[r²SCAN] C15 CaPd2: density of states N(E) averaged over approximately EF ± 0.2 eV = 0.495 states/eV per atom, melting point = 1522 K [expt.: melting point 1573 K]
[MACE-MPA-0 (machine-learned potential)] monoclinic WMoN (space group P2/m, No. 10), +3% [010]/[100] shear strain: E(ε) − E(0) = 2.900 meV per atom, shear stress τ = 2.604 GPa
[PET-MAD-S 1.6 (machine-learned potential)] orthorhombic PbTiO4 (space group Cmmm, No. 65), (001) biaxial strain, ε = +1.2%: cell volume per atom = 12.3 A^3/atom
[LDA] In5GaSe6, 2D form (remark: doubtful): E_vac − E_CBM = 4.45 eV
[LDA] h-boron nitride (space group P6_3/mmc, No. 194), uniaxially strained by -2% along [11-20] (remark: doubtful): hole effective mass (harmonic mean over directions) = 0.915 m_e
[GGA-PBEsol] orthorhombic Nb3WO8 (space group Cmmm, No. 65), (010) biaxial strain, ε = +1%: cell volume per atom = 11.7 A^3/atom
[r²SCAN] hexagonal BaAlBO3F2 (space group P-62c, No. 190), uniaxially strained by +0.75% along [0001]: E(ε) − E(0) = 0.055 meV per atom, uniaxial stress σ (positive in tension) = 0.630 GPa
[PET-OMat-S (machine-learned potential)] monoclinic CdMnS2 (space group Cm, No. 8): cell volume per atom = 24.1 A^3/atom
[GGA-PBEsol] WMo3 (space group C2/m), -1.5% biaxial strain in the (010) plane: density of states N(E) averaged over approximately EF ± 0.2 eV = 0.571 states/eV per atom, E(ε) − E(0) = 11.60 meV per atom, half-trace of the in-plane stress tensor (compression negative) = -7.791 GPa
[HSE] indium monoantimonide: calculated bandgap energy = 0.21 eV [expt.: band gap 0.17 eV (298 K)]
[MACE-MPA-0 (machine-learned potential)] orthorhombic Co3Ag3Sn2 (space group Pmm2, No. 25): incompressibility = 87 GPa
[LDA] Ta3Nb3C2S4 (space group P-3m1): calculated bandgap energy = 0.00 eV
[GGA-PBE] tetragonal Fe2CoNi (space group P4/mmm, No. 123): net magnetization = 2.02 Bohr magnetons per atom
[GGA-PBEsol] orthorhombic Hf3Ti2NbN6 (space group Amm2, No. 38): density of states N(E) averaged over approximately EF ± 0.4 eV = 0.371 states/eV per atom
[GGA-PBEsol] tetragonal FePtNi6 (space group P4/mmm, No. 123): formation energy = -0.07 eV/atom
[GGA-PBEsol] trigonal Al3P2As (space group P3m1, No. 156): polycrystalline shear wave velocity = 3.923 km s⁻¹, θD from the mean sound velocity = 469.3 K